First-principles data

compound  symmetry  case  functional  result  expt.
FeZnSSe  Cm, monoclinic  under biaxial strain of +2.4% in the (001) plane  DFT (PBE)  largest spin moment on one atom 3.173 μB; energy relative to the unstrained cell 8.225 meV/atom; mean in-plane stress, positive in tension 2.690 GPa  -
Sb8Se6Te5S  -  sheet, +2% biaxial strain in its plane  HSE06@PBE  calculated band gap 0.9 eV  -
CuIn₂GeO₆  P6̄m2, hexagonal  under biaxial strain of +3% in the (112̄0) plane  DFT (LDA)  calculated band gap 0.0 eV  -
Pb₄SiIBr₃  P4̄3m, cubic  -  DFT (PBE)  volume 42 Å³ per atom  -
Rb₃InO₂  R3̄c, rhombohedral  -  DFT (PBE)  density 3.333 g/cm³; mean distance to the nearest neighbour 2.494 Å; lattice constant a 9.333 Å; lattice constant c 15.98 Å; mean distance from the In site to its 2 nearest neighbours 2.169 Å  -
MgCd₅O₆  P31m, trigonal  -  PBE+U  calculated band gap 0.3 eV  -
Ge3Si3C  Cm  -2% uniaxial strain along [001]  DFT (PBEsol)  density of states within about 0.4 eV of the Fermi level 0.076 states/eV per atom  -
WMoO₆  I4/mmm, tetragonal  under 7.5 GPa pressure  DFT (PBE)  calculated band gap 0.2 eV  -
Ga₅N₄As  R3m, rhombohedral  -  DFT (PBEsol)  density 6.025 g/cm³; mean distance to the nearest neighbour 1.994 Å; lattice constant a 3.299 Å; lattice constant c 42.07 Å; mean distance from the N site to its 4 nearest neighbours 1.986 Å  -
Co  Fm3̄m, cubic  -  SCAN  volume 11 Å³ per atom  volume 11.17 Å³/atom (diffraction)
CdF₂  -  sheet  PBEsol+D3  mean in-plane Young's modulus of the sheet 45.12 N/m  -
Ga₅PAs₄  R3m, rhombohedral  -  DFT (PBE)  formation energy -0.4 eV per atom  -
CuPt-type InGaP₂  -  under 4.5 GPa pressure  PET-OMat-S+D3(BJ) (machine-learned potential)  lowest optical phonon at the zone centre (negative if imaginary) 41.62 cm⁻¹  -
MoSiC₂  P3m1, trigonal  P3m1-type order, 38% pairs of dissimilar atoms  DFT (PBE)  formation energy 0.2 eV per atom  -
rock-salt TiN  Fm-3m  -  WC  density of states within about 0.2 eV of the Fermi level 0.420 states/eV per atom; mean Fermi velocity 7.110 10⁵ m/s  -
CuPt-ordered In₂PAs  R3m, rhombohedral  under biaxial strain of +3% in the (101̄0) plane  PET-OMAD-S (machine-learned potential)  volume 28 Å³ per atom  -
AlB₂N₃  R32, rhombohedral  under 2 GPa pressure  rVV10  hole mass (harmonic mean over directions) 0.891 m_e  -
Si₃GeSn₂  Imm2, orthorhombic  +1.5% biaxial strain parallel to (001), zero out-of-plane strain  PET-OMAD-S (machine-learned potential)  energy relative to the unstrained cell 4.765 meV/atom; mean in-plane stress, positive in tension 1.986 GPa  -
MnAl2O4F  P32  -  PBE+U  net magnetic moment 0.5 μB per atom  -
TaRuSi  Ima2, orthorhombic  under biaxial strain of -1% in the (001) plane  DFT (r2SCAN)  volume 14 Å³ per atom  -
α-PbO  P4/nmm  -  DFT (LDA)  shear modulus (Hill average) 15.06 GPa; Young's modulus (Hill average) 39.25 GPa; elastic constant C11 78.45 GPa; elastic constant C12 74.69 GPa; elastic constant C13 20.19 GPa  -
Ba₂RuNbO₆  P4/mmm, tetragonal  under biaxial strain of +3% in the (110) plane  SevenNet-l3i5 (machine-learned potential)  energy relative to the unstrained cell 18.81 meV/atom; mean in-plane stress, positive in tension 6.938 GPa  -
YSc3Al2N6  C2  -1% biaxial strain in the (001) plane  DFT (r2SCAN)  volume 11 Å³ per atom  -
beta-TaNO  -  +3% axial strain in the [100] direction  DFT (PBE)  calculated smallest direct gap 2.264 eV  unstrained TaNO (P21/c): smallest direct gap 2.67 eV (powder, optical)